We ran PBE+U on Ni2MoO6 (P42/mnm, no. 136) and found that its formation energy is -1.36 eV/atom.
We ran PBE+D3(BJ) on Mg2AsBr (R3m) and found that its formation energy is -0.75 eV/atom.
When Ba3MnVO7 (I4mm, no. 107) is calculated with PBE+U, the formation energy is -2.76 eV/atom.
We ran MACE-MPA-0 (machine-learned potential) on HfTaWC (P-6m2, no. 187) and found that its formation energy is -0.25 eV/atom.
When Au2CuInSn4 (Pmn21) is calculated with rSCAN (remark: doubtful: it includes the strain energy of another functional's geometry), the formation energy is 0.00 eV/atom.
We ran DFT (PBE) on α-AlHO2 and found that its formation energy is -2.30 eV/atom. In experiments on it, the formation enthalpy is -1000 kJ/mol (evaluated fit to measured solubilities and phase equilibria).
We ran PET-MAD-S 1.6 (machine-learned potential) on LiInNF (R3m, no. 160) (remark: doubtful: it includes the strain energy of another functional's geometry) and found that its formation energy is -1.27 eV/atom.
When Pt3IrSi4 (Pm, no. 6) is calculated with DFT-LDA, the formation energy is -0.75 eV/atom.
We ran DFT (r2SCAN) on Hf2Pd3AlCl2 (I-4m2, no. 119) (remark: doubtful: it includes the strain energy of another functional's geometry) and found that its formation energy is -0.95 eV/atom.
When BN (P-6m2) is calculated with DFT (r2SCAN) (remark: doubtful: it includes the strain energy of another functional's geometry), the formation energy is -1.42 eV/atom. As measured, BN (hexagonal (graphite-like), P63/mmc) has a formation enthalpy of -254 kJ/mol.
We ran PW91 on Al7N2P3As2 (Imm2, no. 44) and found that its formation energy is -0.67 eV/atom.
We ran MACE-MPA-0 (machine-learned potential) on KLaHfSnO6 (F-43m) and found that its formation energy is -2.79 eV/atom.